ScNbRuRh (space group F-43m), (110) facet, 6.7 Å thick layer
functional: HSE06 hybrid DFT
calculated electronic band gap: 0.0 eV

In3N2P (space group Cmc21), In-site Mg (site 3 of 3), 1-in-12 replacement
functional: r2SCAN+D3(BJ)-ATM
density of states within about 0.4 eV of the Fermi energy: 0.101 states/eV per atom

Pb2Sn2SeTe3 (space group C2/m), (010) facet, 4.4 Å thick layer
functional: DFT (PBEsol)
calculated electronic band gap: 0.8 eV

D019 Ti3Sn (space group P63/mmc)
functional: r2SCAN+SOC
average volume per atom: 18 A^3/atom

MnFe9CoPt (space group P4mm), Ag substituting for Fe (site 2 of 6), 1 in 18
functional: DFT (PBEsol)
remark: doubtful
total magnetic moment per cell: 47.85 μ_B

ordered Hf0.25Zr0.75O2 (space group Cm), neutral Zr vacancy (site 1 of 3), 36-atom supercell
functional: r2SCAN meta-GGA
avg. 1NN radial relaxation around the defect (+ outward, − inward): 0.197 Å
largest displacement of a host atom: 0.457 Å

Rb2OsCl4Br2 (space group I4/mmm), (100) facet, 10.7 Å thick layer
functional: r2SCAN meta-GGA
electron affinity (EA): 5.4 eV

Mg2Cd6TeSSe6 (space group P1)
functional: HSE06 hybrid DFT
calculated electronic band gap: 1.9 eV

CaPbTeS (space group P4/mmm)
functional: HSE06 hybrid DFT
average volume per atom: 30 A^3/atom

Al (space group Fm-3m)
functional: r2SCAN meta-GGA
lattice constant a: 3.994 Å
experiment: a = 4.04 Å

YTa7Se4 (space group C2/m), close pair
functional: vdW-DF2
density of states within about 0.4 eV of the Fermi energy: 0.593 states/eV per atom

Ba2CdBi2 (space group Cmc21), (100) surface, 7.5 Å film
functional: HSEsol
calculated electronic band gap: 0.6 eV

MgZn2S3 (space group Cm)
functional: r2SCAN meta-GGA
lattice constant a: 6.710 Å
lattice constant b: 11.62 Å
c: 3.866 Å

Zr4NiPd3Bi4 (space group Fmm2)
functional: vdW-DF2
remark: doubtful: it includes the strain energy of another functional's geometry
enthalpy of mixing ΔH_mix from the Pmma end members ZrNiBi and ZrPdBi: 11.78 meV/atom

B-vanadium pentoxide, vanadium-site Ge, 1-in-8 replacement
functional: DFT (PBEsol)
calculated max. energy gap near E_F: 1.518 eV
calculated E_LUMO − E_HOMO: 0.000 eV
experiment: undoped V2O5 (orthorhombic layered (Pmmn)): optical gap = 2.3 eV (single crystal, 300 K, transmission EELS)

LaAu7Zn5 (space group C2)
functional: r2SCAN meta-GGA
lattice constant a: 10.56 Å
lattice constant b: 9.159 Å
c: 5.264 Å

Pt4GaSn (space group P4/mmm), neutral Pt-on-Ga antisite, 24-atom cell
functional: r2SCAN meta-GGA
avg. 1NN radial relaxation around the defect (+ outward, − inward): 0.063 Å
largest displacement of a host atom: 0.066 Å

CsTlO2 (space group R-3m), (11-20) facet, 5.3 Å thick layer
functional: HSE06 hybrid DFT
γ_surf: 0.2 J/m²

PtPdTe2Se2 (space group Pc), neutral Te on the Se site (next to 1 Pd, 2 Pt and 1 Te), 24-atom simulation cell, with respect to the elemental phases
functional: r2SCAN meta-GGA
formation energy: 0.0 eV

FePt4Pd (space group P4/mmm)
functional: OFR2
magnetic moment per atom: 0.6 Bohr magnetons per atom

IrPdGe2 (space group Pmn21), (100) surface, 3.6 Å film
functional: r2SCAN meta-GGA
calculated electronic band gap: 0.0 eV

Sc4FeAl3 (space group P4/mmm)
functional: PET-OMat-S (machine-learned potential)
average volume per atom: 18 A^3/atom

LaY2In3 (space group P4/mmm)
functional: DFT (PBEsol)
lowest zone-center optical phonon frequency (negative if imaginary): 69.10 cm^-1

Pt5Se8Te2 (space group P3m1), neutral Pt-on-Te antisite (site 1 of 2), 45-atom cell
functional: vdW-DF3-opt1
density of states within about 0.4 eV of the Fermi energy: 0.285 states/eV per atom

WPtNi2 (space group I-4m2), (100) surface, 3.6 Å film
functional: vdW-DF-C09
density of states within about 0.2 eV of the Fermi energy: 0.877 states/eV per atom

ZrPdIn2 (space group Cmcm), (001) surface, 6.9 Å film
functional: DFT (PBEsol)
work function φ: 4.1 eV

L21 HfCo2Al, Hf-site Ta, 1-in-8 replacement
functional: DFT (PBEsol)
lattice constant a: 5.955 Å
⟨d_NN⟩ (dopant site, 8-fold coordination): 2.530 Å
relative change in volume per atom: -0.426 %

Ba2MgB2O6 (space group R-3m), Se substituting for O, 1 in 24
functional: PBEsol+D3(BJ)
calculated max. energy gap near E_F: 4.097 eV
calculated E_LUMO − E_HOMO: 4.097 eV

Pb3SSeTe (space group C2/m), (100) surface, 13.0 Å film
functional: r2SCAN+rVV10
E_vac − E_VBM: 4.5 eV

TaAl (space group I41/amd), (001) facet, 10.7 Å thick layer
functional: optB88-vdW
work function φ: 4.3 eV

silver tellurite (space group P21/c), (001) facet, 3.6 Å thick layer
functional: r2SCAN meta-GGA
electron affinity (EA): 2.6 eV

Fe3Ge (space group Pm-3n)
functional: r2SCAN meta-GGA
lattice constant a: 4.627 Å